DFT results

orthorhombic CaFeO₃
functional: r2SCAN meta-GGA
V/N: 10.5 Å³ per atom

MnCrS4 [P2/m]
functional: r2SCAN+rVV10
V/N: 17.5 Å³ per atom

rock-salt ZrN [Fm-3m]
functional: r2SCAN meta-GGA
V/N: 12.1 Å³ per atom
experimental value: volume = 11.99 Å³/atom (diffraction)

CoAl0.733Zr0.267 [Pm-3m], random alloy
functional: r2SCAN meta-GGA
V/N: 12.8 Å³ per atom

AlGaP (Al content 75.4%) [F4̄3m], randomly substituted solid solution
functional: r2SCAN meta-GGA
V/N: 20.5 Å³ per atom

Lu2Ru1.5Sn0.5O7 [Fd-3m], random alloy
functional: r2SCAN meta-GGA
V/N: 11.8 Å³ per atom

MgMo₂O₇ [P2₁/c]
functional: r2SCAN meta-GGA
V/N: 15.8 Å³ per atom
experimental value: volume = 15.68 Å³/atom (diffraction)

AgIn2AsSe2 [I-4m2]
functional: r2SCAN+rVV10
V/N: 27.8 Å³ per atom

Mn₀.₅Fe₀.₅CoP [Pnma], randomly substituted solid solution
functional: r2SCAN meta-GGA
V/N: 11.1 Å³ per atom

SrW₀.₃₅Mo₀.₆₅O₄ [I4₁/a], randomly substituted solid solution
functional: r2SCAN meta-GGA
V/N: 14.6 Å³ per atom

Ti₅TaO₁₂ [C2/m]
functional: r2SCAN meta-GGA
V/N: 10.7 Å³ per atom

Ba0.619Pb0.381TiO3 [P4mm], random alloy
functional: r2SCAN meta-GGA
V/N: 13.0 Å³ per atom

Cd₃SnBr₈ [R3̄m]
functional: r2SCAN+rVV10
V/N: 30.1 Å³ per atom

LiUBr₄ [C2/m]
functional: r2SCAN+rVV10
V/N: 31.0 Å³ per atom

Zn₃(TeO₃)₂Cl₂ [C2/m]
functional: r2SCAN+rVV10
V/N: 17.0 Å³ per atom

Sc₆IrTe₂ [P6̄2m]
functional: r2SCAN meta-GGA
V/N: 22.1 Å³ per atom

Zn₃BeS₄ [I4̄2m]
functional: r2SCAN meta-GGA
V/N: 18.1 Å³ per atom

AgRuF₇ [P2₁/c]
functional: r2SCAN+rVV10
V/N: 13.6 Å³ per atom
experimental value: volume = 14.41 Å³/atom (diffraction)

Sr0.125Ca0.875V3O7 [Pnma], random alloy
functional: r2SCAN+U
V/N: 13.1 Å³ per atom

Be₀.₉₃₃V₀.₀₆₇Te [F4̄3m], randomly substituted solid solution
functional: r2SCAN meta-GGA
V/N: 23.2 Å³ per atom

Ba₄N₂F [R3̄m]
functional: r2SCAN+rVV10
V/N: 27.6 Å³ per atom

BiLaO₂Te [I4/mmm], randomly substituted solid solution
functional: r2SCAN meta-GGA
V/N: 21.4 Å³ per atom

MgSeS (S content 37.8%) [F4̄3m], randomly substituted solid solution
functional: r2SCAN+rVV10
V/N: 24.6 Å³ per atom

Ti3Rh5 [Pbam]
functional: r2SCAN meta-GGA
V/N: 14.3 Å³ per atom
experimental value: volume = 14.24 Å³/atom (diffraction)